r²SCAN0 gives CdS₄Yb₂ thiospinel a spin moment of Yb of 0.99 μB. vdW-DF3-opt2 gives NaS₂Yb (R3̄m) a spin moment of Yb of 0.50 μB. optB88-vdW predicts that NaYbP2S6 (P-1) has a spin moment of Yb of 0.51 μB. revPBE+D3 predicts that B1 AsYb has a spin moment of Yb of 0.00 μB. As measured, AsYb (Fm-3m) has an ordered moment of 0.82 μB (for Yb). RPBE gives K₆P₅S₂₀Yb₃ (C2/c) a spin moment of Yb of 0.55 μB. vdW-DF3-opt2 predicts that zircon-type O₄PYb has a spin moment of Yb of 0.81 μB. SCAN gives PYb (Fm3̄m) a spin moment of Yb of 0.38 μB. In the lab, it shows an ordered moment of 0.79 μB (for Yb). DFT (PBE) gives zircon-type O₄VYb a spin moment of Yb of 0.81 μB. RPBE gives O₇Ti₂Yb₂ (Fd3̄m) a spin moment of Yb of 0.76 μB. Experiment gives it an ordered moment of 0.95 μB (for Yb, at 0.06 K, by neutron diffraction, on a powder). revTPSS gives KS₄SiYb (P2₁) a spin moment of Yb of 0.65 μB. r²SCAN0 predicts that YbAgGe (P-62m) has a spin moment of Yb of 1.00 μB. Measurements on it find an ordered moment of 1.62 μB (for Yb, neutron diffraction). r²SCANh gives LiO₈W₂Yb (P2/c) a spin moment of Yb of 0.98 μB. PBE+U predicts that Fe₂O₄Yb (R3̄m) has a spin moment of Yb of 0.66 μB, a spin moment of Fe of 3.72 μB and a spin moment of O of 0.16 μB. revPBE predicts that KO₈W₂Yb (C2/c) has a spin moment of Yb of 0.81 μB. DFT (PBEsol) gives Ba₂O₆TaYb (Fm3̄m) a spin moment of Yb of 0.83 μB.